At the r²SCAN+rVV10 level, a two-dimensional crystal of Hf3S2Se8Zr2 (#8) (1-layer slab) (remark: doubtful) shows an effective mass of electrons of 0.39 m_0.

According to PBEsol, monoclinic barium iridium trioxide (#12) has a near-Fermi-level density of states (DOS, window half-width ≈ 0.4 eV) of 0.487 states/eV per atom, a spin polarization near the Fermi level of -9.75 % and a maximum atom-resolved spin moment of 0.445 μB.

At the HISS level, InAl4As4Sb (R3m) shows a computed Eg of 1.69 eV.

At the HISS level, K2PbSSe (P21/m) shows a computed Eg of 1.89 eV.

In experiments on PtSe2 (P-3m1), the band gap is 0.2 eV (film, 4 layers, 77 K, scanning tunnelling spectroscopy). At the HSE06 level, a two-dimensional crystal of platinum(IV) selenide (#166) (number of layers: 5) shows a computed Eg of 0.68 eV.

According to SOGGA, Ca substituting for W in triclinic CuWO4 (P-1) (1 in 4) (remark: not the ground state) has a net spin magnetisation per cell of 0.000 μB and a maximum atom-resolved spin moment of 0.001 μB.

At the LDA level, the point defect Si_Ge^{0} (site 3 of 4) in Ge5Si3 (#38) (Ge-rich limit, 48-atom supercell) (remark: doubtful: it includes the strain energy of another functional's geometry) shows a formation enthalpy of -0.03 eV.

According to r2SCAN, the point defect V_Sr^{0} (9-fold site) in InOSr3 (#51) (supercell of 30 atoms) has a mean radial displacement of the defect's first coordination shell (positive outward) of 0.643 angstrom and a largest displacement of a host atom of 0.644 angstrom.

According to r2SCAN, the point defect Ni_Fe (site 4 of 4) in Co2Fe13Pt (#123) (dopant: Ni, 3.85%) has a lattice parameter along the a axis of 5.756 angstrom, a cell length c of 5.760 angstrom, a mean dopant-site bond length (CN = 8) of 2.512 angstrom and a per-atom volume change ΔV/V0 of 0.176 %.

According to r2SCAN, Sn substituting for Cu (site 2 of 2) in Cu3SbS4 (Pmn21) (1 in 12) has a substitution energy of 0.72 eV.

At the r2SCAN level, the point defect Cr_Ge in Fe3Ge (#225) (sublattice concentration 1/8) (remark: doubtful) shows a near-Fermi-level density of states (DOS, window half-width ≈ 0.4 eV) of 0.755 states/eV per atom, a spin polarization near the Fermi level of -53.24 %, a net spin magnetisation per cell of 55.53 μB and a maximum atom-resolved spin moment of 2.773 μB.

At the HSE06 level, Bi4Sc5Sn (#87) (remark: doubtful: it includes the strain energy of another functional's geometry) shows a ΔEf of -0.78 eV per atom.

At the HISS level, the (010) surface of SrZnSn2 (P21/m) (4.5 Å film) (remark: doubtful: it includes the strain energy of another functional's geometry) shows a surface energy γ of 0.64 J/m2.

At the HSE06 level, the (001) surface of La4Zn2O (I4/mmm) (14.6 Å film) shows a vacuum work function of 2.13 eV.

According to LDA, Hf substituting for Ti in TiRuAl5 (P4/mmm) (1 in 4) (remark: doubtful: it includes the strain energy of another functional's geometry) has a substitution energy of -0.13 eV.

At the r2SCAN level, a (010) slab of CaPb2Te3 (#71) (12.8-Å-thick slab) shows a surface energy γ of 0.23 J/m2.

At the r2SCAN level, Y2AlIr3 (R-3m) shows a ΔEf of -1.01 eV per atom.

At the rVV10 level, the point defect V_Sn^{0} (site 3 of 3) in PtS5Sn3Te3 (#8) (relative to the pure elements, supercell of 24 atoms) shows a formation enthalpy of 1.42 eV.

According to HSE06, a (110) slab of PdRu4Si5 (#123) (8.3-Å-thick slab) has a computed Eg of 0.00 eV.

According to HSE06, the point defect Ir_Hf in hafnon (hafnium(IV) silicate) (sublattice concentration 1/8) (remark: doubtful: the result may have an error that comes from the set-up or the analysis) has a mean dopant-site bond length (CN = 8) of 2.223 angstrom.

At the PET-MAD-S 1.6 (machine-learned potential) level, a (110) slab of zinc polonide (#216) (6.7-Å-thick slab) shows a surface energy γ of 0.34 J/m2.

At the HSE06 level, a (010) slab of dipotassium ditungstate (#14) (20.6-Å-thick slab) shows a conduction band minimum below the vacuum level of 2.68 eV.

According to v2-sregTM, a sheet of MnSnSe4 (C2/m) (2 layers) has a near-Fermi-level density of states (DOS, window half-width ≈ 0.2 eV) of 0.241 states/eV per atom, a spin polarization near the Fermi level of 21.24 % and a maximum atom-resolved spin moment of 3.082 μB.

At the PBEsol+D3 level, the point defect Pb_Na in BGeNaO4 (#82) (sublattice concentration 1/8) (remark: doubtful: it includes the strain energy of another functional's geometry) shows a substitution energy of 4.72 eV.

At the r2SCAN level, the point defect Nb_Hf in Ag2HfTi (#99) (sublattice concentration 1/8) shows a substitution energy of 0.71 eV.

At the LDA level, the point defect V_Nb^{0} in Cu3NbS3Se (#160) (supercell of 32 atoms) shows a net spin magnetisation per cell of 0.984 μB and a maximum atom-resolved spin moment of 0.157 μB.

At the SG4 level, the point defect V_Cu^{0} (next to 8 Cu) in AlCu9NiRu (#156) (supercell of 36 atoms) shows a near-Fermi-level density of states (DOS, window half-width ≈ 0.4 eV) of 0.672 states/eV per atom.

At the MACE-MPA-0 (machine-learned potential) level, the point defect P_Ga^{0} (site 1 of 5) in AlGa5P3Sb3 (#25) (relative to the pure elements, supercell of 24 atoms) shows a formation enthalpy of 1.16 eV.

According to PBEsol, CaGe2PdPt (#119) has a ΔEf of -0.76 eV per atom.

According to DD-r²SCANH, the point defect Cd_i^{0} in Cd2OS (#62) (supercell of 32 atoms) has a computed widest band gap in the vicinity of the Fermi level of 0.952 eV, a computed energy gap between occupied and unoccupied states of 0.952 eV, a net spin magnetisation per cell of 0.000 μB and a maximum atom-resolved spin moment of 0.000 μB.

According to r2SCAN, a (110) slab of CdO3Zn2 (#139) (4.5-Å-thick slab) has an ionization energy of 5.12 eV.

According to r2SCAN, a neutral Ca vacancy (12-fold site) in Ca3Cu2Mn2As4 (P-3m1) (33-atom cell) has a near-Fermi-level density of states (DOS, window half-width ≈ 0.4 eV) of 0.186 states/eV per atom, a net spin magnetisation per cell of 0.000 μB and a maximum atom-resolved spin moment of 4.130 μB.